DFT results

Task: estimate the DFT (HSE06) result for wurtzite CoO.
Answer: energy gap E<sub>g</sub> of the HSE06 starting point for one-shot GW 2.21 eV

Q: What does r2SCAN+rVV10 give for Ba3In4Bi4 (Immm)?
A: The ρ is 7.33 g/cm3, the energy above the convex hull of competing phases is 31 meV atom⁻¹, the crystal binding energy relative to isolated atoms is 3.13 eV atom⁻¹ and the electronic density of states at the Fermi level N(E<sub>F</sub>) is 0.25 per eV per atom.

Task: estimate the r2SCAN+rVV10 result for monoclinic HgAg<sub>2</sub>SiTe<sub>3</sub>Se (Cm, No. 8).
Answer: volume per atom 29.3 Å3/atom

Q: What does the RPA on a reaction (on r2SCAN's orbitals) give for monoclinic Al<sub>2</sub>Cu<sub>2</sub>Se<sub>3</sub>S (C2, No. 5)?
A: The ΔE (RPA) for Se(s) loss is 1.31 eV per Se atom.

Q: What does r2SCAN+rVV10 give for monoclinic P<sub>2</sub>Te<sub>3</sub> (C2/m, No. 12)?
A: The theoretical band-gap energy is 0.05 eV.

Q: What does G₀W₀@HSE06 give for monoclinic Ta<sub>3</sub>ZrLaO<sub>11</sub> (C2, No. 5)?
A: The smallest direct quasiparticle gap from G0W0 on top of HSE06 is 5.85 eV and the difference between the lowest direct and fundamental band gaps (E<sub>dir</sub> − E<sub>g</sub>) from G₀W₀ on top of HSE06 is 0.11 eV.

When FeMn2SbO6 (ilmenite-type, Fe/Sb disordered, R-3) is measured, the saturation moment per atom is 0.435 μB (ceramic, 10 K, SQUID magnetometry).
Task: estimate the DFT (r2SCAN) result for monoclinic FeMn<sub>2</sub>SbO<sub>6</sub> (Pc, No. 7) (remark: the magnetic order is undecided).
Answer: largest atom-resolved magnetic moment 4.12 Bohr magnetons, magnetization 0.00 T and ferromagnetic stabilization energy relative to the lowest competing magnetic order -80 meV per magnetic atom

Task: estimate the DFT (r2SCAN) result for tetragonal Mo<sub>5</sub>Ge<sub>3</sub> (I4/mcm, No. 140).
Answer: incompressibility 231 GPa

Q: What does DFT (r2SCAN) give for orthorhombic Y<sub>3</sub>Gd<sub>5</sub>O<sub>12</sub> (I2<sub>1</sub>2<sub>1</sub>2<sub>1</sub>, No. 24)?
A: The theoretical band-gap energy is 4.12 eV.

Task: estimate the the RPA on the bulk modulus (on r2SCAN's orbitals) result for monoclinic B<sub>8</sub>O (Cm, No. 8).
Answer: bulk modulus in the random-phase approximation 213.9 GPa

Task: estimate the hybrid DFT (HSE06) result for tetragonal YLiO<sub>2</sub> (P4/nmm, No. 129).
Answer: theoretical band-gap energy 2.90 eV

Task: estimate the DFT (r2SCAN) result for monoclinic RuNiLaSrO<sub>6</sub>(11-3) surface (Pc, No. 7).
Answer: specific surface energy 1.39 J m-2

Q: What does hybrid DFT (HSE06) give for monoclinic Mg<sub>2</sub>Ge<sub>2</sub>As<sub>3</sub>P (C2, No. 5)?
A: The theoretical smallest direct gap is 1.77 eV and the theoretical band gap in the presence of spin-orbit coupling is 1.73 eV.

Q: What does DFT (r2SCAN) give for orthorhombic Ni<sub>2</sub>Co<sub>2</sub>GdB(132) surface (Cmm2, No. 35)?
A: The specific surface energy is 2.02 J m-2.

Q: What does DFT-PBEsol give for Fe2Ni5Al (P4/mmm)?
A: The self-consistent magnetic anisotropy field (PBEsol) is -1.40 T, the magnetic hardness κ (SCF, PBEsol) is 0.00, the self-consistent PBEsol upper limit of the energy product (BH)_max is 0 kJ/m³ and the magnetisation μ_0M calculated with the PBEsol functional is 0.92 T.

Q: What does hybrid DFT (HSE06) give for monoclinic Co<sub>2</sub>Sr<sub>3</sub>O<sub>6</sub> (C2/m, No. 12)?
A: The volume per atom is 13.6 Å3/atom.

Q: What does DFT (r2SCAN) give for orthorhombic Zn<sub>4</sub>O<sub>3</sub>S (Pmn2<sub>1</sub>, No. 31)?
A: The ρ is 5.27 g/cm3, the energy above the convex hull of competing phases is 44 meV atom⁻¹ and the crystal binding energy relative to isolated atoms is 3.58 eV atom⁻¹.

Task: estimate the r2SCAN+rVV10 result for LiAuSe2 (C2/m).
Answer: modulus of rigidity 15 GPa and modulus of elasticity in tension 41 GPa

Task: estimate the PBEsol+DMFT at 600 K with a fixed double counting, paramagnetic result for trigonal Fe<sub>5</sub>Ge (P-3m1, No. 164).
Answer: DMFT bandgap E<sub>g</sub> in the PM phase 0.0 eV, largest instantaneous local magnetic moment along one axis from DMFT 2.62 Bohr magnetons and largest long-lived local moment of the paramagnet along a single axis from dynamical mean-field theory 2.34 Bohr magnetons

Task: estimate the DFT (r2SCAN) result for tetragonal AgYTe<sub>2</sub> (P-42<sub>1</sub>m, No. 113).
Answer: total magnetic moment per atom 0.00 μ_B/atom

Task: estimate the r2SCAN+U result for CuB4O7 (Cmcm).
Answer: largest atom-resolved magnetic moment 0.75 Bohr magnetons, magnetization 0.00 T and ferromagnetic stabilization energy relative to the lowest competing magnetic order -7 meV per magnetic atom

Task: estimate the DFT (r2SCAN) result for orthorhombic Cr<sub>2</sub>Zr (Cmcm, No. 63).
Answer: largest atom-resolved magnetic moment 2.66 Bohr magnetons, magnetization 0.02 T, magnitude of the spin polarisation of the Fermi-level density of states 1 % and ferromagnetic stabilization energy relative to the lowest competing magnetic order -91 meV per magnetic atom

Task: estimate the r2SCAN+U result for triclinic Fe<sub>7</sub>As<sub>6</sub>O<sub>24</sub> (P-1, No. 2).
Answer: total magnetic moment per atom 0.00 μ_B/atom

Task: estimate the DFT (r2SCAN) result for tetragonal Al<sub>5</sub>Ti<sub>2</sub>Zr (I4/mmm, No. 139).
Answer: modulus of rigidity 85 GPa and modulus of elasticity in tension 205 GPa

Task: estimate the r2SCAN+rVV10 result for tetragonal SnCdGeAsP (I4<sub>1</sub>md, No. 109).
Answer: incompressibility 61 GPa

Q: What does DFT (r2SCAN) give for Ni7Ge4 (Imm2)?
A: The total magnetic moment per atom is 0.00 μ_B/atom.

Q: What does DFT-PBEsol give for cubic GaTi<sub>6</sub>Sb (Pm-3, No. 200)?
A: The total magnetic moment per atom is 0.00 μ_B/atom.

Experiment gives Mo5Si3 (I4/mcm) a volume of 14.17 Å³/atom (diffraction).
Task: estimate the a learned potential, at 300 K with vibrations, on a structure that the potential relaxed and DFT didn't result for tetragonal Mo5Si3 (I4/mcm).
Answer: MLIP atomic volume at 300 K with phonon contributions 14.24 Å3/atom

Q: What does G0W0 with spin-orbit coupling give for rhombohedral ScSbTe<sub>3</sub> (R3m, No. 160)?
A: The theoretical band-gap energy is 0.59 eV.

Task: estimate the DFT (r2SCAN) result for rhombohedral NbTa<sub>2</sub>Ti<sub>2</sub>C<sub>5</sub> (R3m, No. 160).
Answer: incompressibility 300 GPa

Q: What does DFT (r2SCAN) give for Pt2Si3 (C2/c) (no spin)?
A: The formation energy from the elements is -0.54 eV atom⁻¹.

Q: What does r2SCAN+rVV10 give for orthorhombic Rb<sub>2</sub>S<sub>3</sub>(111) surface (Cmc2<sub>1</sub>, No. 36)?
A: The specific surface energy is 0.30 J m-2.